formula; symmetry; theory; atomic volume [Å3/atom]; experiment
ordered Sn₀.₅Ge₀.₂₅Si₀.₂₅; Fmm2; PBEsol; 22; -
LaSi; Cmcm; PBE; 26; LaSi (Pnma): volume = 25.16 Å³/atom (diffraction)
ClCsITl; P4mm; PET-MAD-S 1.6 (machine-learned potential); 46; -
cadmium metastannate (CdSnO₃); R32; SevenNet-0 (machine-learned potential); 14; -
Cd2TeSe; P-4m2; PBE+U+D3(BJ); 31; -
Si6Ge5C; P1; SevenNet-l3i5 (machine-learned potential); 21; -
LaY; P-6m2; LDA; 31; -
Al₂As₃Ga; Imm2; PBEsol; 23; -
ST12 silicon; -; MACE-MPA-0 (machine-learned potential); 18; Si (Fd-3m): volume = 20.02 Å³/atom (298 K, diffraction)
CuO₂Sn; P4mm; LDA; 15; -
fluorite-type scandium dihydride; -; PET-OMAD-S (machine-learned potential); 9; volume = 9.12 Å³/atom (diffraction)
Co₂Cu₃; Immm; PET-OMat-S (machine-learned potential); 11; -
HfN₈Si₃Zr₂; P1; PET-OMat-S (machine-learned potential); 12; -
Al₂CoRh; P4/mmm; SevenNet-l3i5 (machine-learned potential); 13; -
Be₉GaMg₂; P6̄2m; PBEsol; 11; -
ordered CsPbCl₁.₅I₀.₅Br; Pmm2; MACE-MPA-0 (machine-learned potential); 42; -